Computed values

| compound | symmetry | system | theory | remark | result | measured |
|---|---|---|---|---|---|---|
| tetragonal Pb₂HfZrO₆ | P4/mmm, No. 123 | - | DFT-PBE | doubtful | hole effective mass (harmonic mean over directions) 0.473 mₑ | - |
| monoclinic CuAg₂TeS₃I | Cm, No. 8 | - | PBE0 | - | computed VBM–CBM gap 2.15 eV | - |
| cubic Ni₃Fe | Fm3̄m, No. 225 | - | DFT-PBEsol | - | net magnetic moment μ 1.12 μB/atom | Fe0.25Ni0.75 (Pm-3m): saturation moment per atom 1.22 μB (single crystal, 300 K, atomically ordered, volume magnetization) |
| trigonal Bi₂Sb₄Te₉ | P3̄m1, No. 164 | (0001)-plane biaxial strain: -1.5% | r²SCAN+D3(BJ) | - | a-axis length 4.250 Å; lattice parameter c 31.64 Å; crystal density 6.888 g/cc; mean nearest-neighbour (NN) spacing 3.040 Å; smallest first-neighbour distance of tellurium 2.990 Å; longest center-to-vertex distance in the Te coordination polyhedron 3.229 Å | - |
| rutile TiO₂ | P4₂/mnm, No. 136 | - | PET-OMat-S (machine-learned potential) | without LO-TO splitting | highest optical phonon frequency at Γ 769 cm-1 | highest zone-centre phonon 826 cm⁻¹ (rutile, B2g, highest Raman-active mode) |
| Mn2AuZn | P4/mmm | - | SevenNet-0 (machine-learned potential) | not the ground state | minimum optical phonon frequency ω_min at the Γ point (imaginary modes negative) 100.5 cm-1 | - |
| hexagonal VMo₂CrN₄ | P6̄m2, No. 187 | - | DFT-PBEsol | - | density of electronic states g(E) within roughly 0.2 eV on either side of the Fermi level 0.464 states/eV per atom | - |
| monoclinic SbSI | P2₁/m, No. 11 | - | GW (G0W0 from PBE) | - | computed VBM–CBM gap 2.01 eV | SbSI (phase not stated): optical gap 1.79 eV (indirect forbidden gap, powdered single crystals, diffuse reflectance) |
| Zn3InScO6 | R3m | - | MACE-MPA-0 (machine-learned potential) | without LO-TO splitting | highest optical phonon frequency at Γ 609 cm-1 | - |
| MgZnSe2 | P4/mmm | - | DFT-PBE | - | minimum optical phonon frequency ω_min at the Γ point (imaginary modes negative) -33.44 cm-1 | - |
| Sb2SeTe2 | - | sheet, +1.5% biaxial strain in its plane | DFT-PBEsol | without LO-TO splitting | highest optical phonon frequency at Γ 179 cm-1 | - |
| tetragonal Mn₄Co₄CN | P4/mmm, No. 123 | - | DFT-PBEsol | - | maximum local spin moment 2.190 μ_B | - |
| rhombohedral Ni₃Au | R3̄m, No. 166 | - | EAM (force field) | - | isotropic shear modulus μ (Hill approximation) 40.61 GPa; E_Hill 110.5 GPa; C11 194.6 GPa; C12 103.4 GPa; C13 92.11 GPa; C33 221.0 GPa | - |
| SrZn2Ge2 | I4/mmm | - | SevenNet-l3i5 (machine-learned potential) | - | atomic volume 21.1 Å³/atom | - |
| tetragonal BaTiO₃ | P4mm, No. 99 | ε_biax = +1% in the (001) plane, all other strains zero | DFT-PBEsol | without LO-TO splitting | highest optical phonon frequency at Γ 522 cm-1 | unstrained BaTiO3 (P4mm): highest zone-centre phonon 515 cm⁻¹ (single crystal, Raman) |
| tetragonal WSiC₂ | P4̄m2, No. 115 | - | DFT-PBE | without LO-TO splitting | highest optical phonon frequency at Γ 707 cm-1 | - |
| β-Ge3N4 | P63/m | +2% biaxial strain in the (0001) plane | DFT-PBEsol | - | average electron effective mass 0.22 mₑ | - |
| CoPd3 | P4/mmm | at 4 GPa | DFT-r2SCAN | - | computed VBM–CBM gap 0.00 eV | - |
| tetragonal PbCu₂O₂ | I4₁/amd, No. 141 | - | DFT-PBE | - | minimum optical phonon frequency ω_min at the Γ point (imaginary modes negative) -179.1 cm-1 | - |
| monoclinic ordered Mg₀.₅Zn₀.₅O | Pm, No. 6 | - | HSE06@PBE | - | computed smallest valence-to-conduction band gap at the same k-point 3.436 eV | Mg0.5Zn0.5O (alloy, P63mc): band gap 4.5 eV (film) |
| rhombohedral Bi₂Se₃ | R3̄m, No. 166 | - | DFT-r2SCAN | - | density of electronic states g(E) within roughly 0.2 eV on either side of the Fermi level 0.193 states/eV per atom | - |
| tetragonal ZnSe | P4/nmm, No. 129 | (001)-plane biaxial strain: +1.5% | PBEsol+D3(BJ)-ATM | - | atomic volume 20.3 Å³/atom | unstrained ZnSe (F-43m): volume 22.55 Å³/atom (diffraction) |
| tetragonal Ba₂TiTaO₆ | P4/mmm, No. 123 | - | DFT-PBEsol | - | density of electronic states g(E) within roughly 0.2 eV on either side of the Fermi level 0.214 states/eV per atom; isotropic shear modulus μ (Hill approximation) 110.5 GPa; E_Hill 275.6 GPa; C11 353.7 GPa; C12 104.6 GPa; C13 100.2 GPa | - |
| trigonal Ga₃AlIn₂N₆ | P31m, No. 157 | uniaxial strain ∥ [11̄00]: +1.5% | mBJ | - | average electron effective mass 0.22 mₑ | - |
| SnSi4C5 | I-4m2 | - | DFT-r2SCAN | doubtful | hole effective mass (harmonic mean over directions) 0.508 mₑ | - |
| orthorhombic LiCo₄Au₂Cd | Pmmm, No. 47 | - | DFT (LDA) | - | atomic volume 13.2 Å³/atom | - |
| CaCu5-type LaNi₅ | - | - | DFT-r2SCAN | - | density of electronic states g(E) within roughly 0.2 eV on either side of the Fermi level 0.689 states/eV per atom; spin polarization around the Fermi energy -55.71 %; maximum local spin moment 0.427 μ_B | - |
| rammelsbergite (NiAs₂) | Pnnm, No. 58 | ε_biax = +1.6% in the (001) plane, all other strains zero | LDA+SOC | - | computed VBM–CBM gap 0.00 eV | unstrained NiAs2 (β, rammelsbergite, marcasite type, Pnnm): band gap 0.05 eV (ceramic, approximate thermal gap from 400-500 K data, sintered sample, resistivity versus temperature) |
| rhombohedral HfSi₆C₇ | R3m, No. 160 | - | DFT-r2SCAN | - | computed smallest valence-to-conduction band gap at the same k-point 1.567 eV | - |
| MnFeCo3Pt3 | P4mm | - | PET-OMat-S (machine-learned potential) | - | compression modulus 129 GPa | - |
| cubic IrSn₂ | Fm3̄m, No. 225 | - | DFT-PBEsol | - | a-axis length 6.337 Å; crystal density 11.21 g/cc; mean nearest-neighbour (NN) spacing 2.744 Å; smallest first-neighbour distance of tin 2.744 Å; longest center-to-vertex distance in the Sn coordination polyhedron 2.744 Å | a = 6.34 Å (cF12) |
| rhombohedral Na₂Nb₂O₃Se₃ | R3, No. 146 | at the lattice parameters of Na₂Nb₂O₃S₃ | r²SCAN+D3(BJ) | - | average electron effective mass 0.71 mₑ | - |